Calculated properties

Formula	Symmetry	experimental value	Functional	Remark	Result
V2NaO5	Pmmn	-	DFT-PBE	of the electrons alone, at long wavelengths	index of refraction (n) 2.62; Δn 1.35
NdN	Fm-3m	a = 5.14 Å (NaCl type)	vdW-DF2	-	unit-cell edge length a 5.265 angstrom
MnPS3	C2/m	-	DFT-PBEsol	-	formation energy -0.4 eV atom⁻¹
double perovskite WNiBa2O6	-	band gap = 3.2 eV (powder, UV-visible diffuse reflectance)	optB86b-vdW	-	calculated smallest direct gap 1.55 eV
Ca3Al2Si3O12	Ia-3d	-	MS2	-	calculated energy band gap 5.6 eV
rock-salt PbSe	Fm-3m	zone-centre TO phonon = 44 cm⁻¹ (300 K)	PBE+D3	-	zone-center TO phonon frequency 53.1 cm^-1
GdB6	Pm-3m	volume = 9.93 Å³/atom (diffraction)	LAK	-	V/N 10 Å^3/atom
inverse spinel Fe2NiO4	Imma	Fe2NiO4 (spinel, Fd-3m): bulk modulus = 182 GPa	BLYP	-	compression modulus 161 GPa